Computed values

* KCuOsCl$_6$ [C2]: r²SCAN+rVV10 mean atomic volume 26 A^3/atom
* Y$_2$ScRhAl$_3$Ge$_2$ [Amm2]: DFT-r2SCAN mean atomic volume 19 A^3/atom
* CeMoF$_6$ [P312]: r²SCAN+U mean atomic volume 17 A^3/atom
* La$_2$RhCu [P2$_1$/m]: DFT-r2SCAN mean atomic volume 24 A^3/atom
* Sr$_8$Bi$_4$OF$_2$ [I4/mmm]: r²SCAN+rVV10 mean atomic volume 30 A^3/atom
* PdAl$_4$Si [I4$_1$/amd]: DFT-r2SCAN mean atomic volume 17 A^3/atom
* LaGaSe3 [C2/m]: r²SCAN+rVV10 mean atomic volume 26 A^3/atom
* Mg$_3$Rh$_4$Si [R$\bar{3}$m]: DFT-r2SCAN mean atomic volume 14 A^3/atom
* Na$_2$PuZr$_2$S$_6$ [C2/m]: DFT-r2SCAN mean atomic volume 23 A^3/atom
* La$_2$CuZn [P4/mmm]: DFT-r2SCAN mean atomic volume 25 A^3/atom
* SnP2O6 [Pbca]: r²SCAN+rVV10 mean atomic volume 15 A^3/atom
* LaSbOSe$_2$ [P4/nmm]: r²SCAN+rVV10 mean atomic volume 24 A^3/atom
* PrPm$_5$N$_6$ [C2/m]: DFT-r2SCAN mean atomic volume 17 A^3/atom
* Cs$_2$Cd$_3$Te$_4$ [Ibam]: r²SCAN+rVV10 mean atomic volume 38 A^3/atom [experiment: volume 37.08 Å³/atom (diffraction)]
* NiCu$_3$ [Pmmn]: DFT-r2SCAN mean atomic volume 11 A^3/atom
* C$_{10}$H$_{14}$N$_8$O$_2$ [P$\bar{1}$]: r²SCAN+rVV10 mean atomic volume 8 A^3/atom [experiment: volume 9.13 Å³/atom (293 K, diffraction)]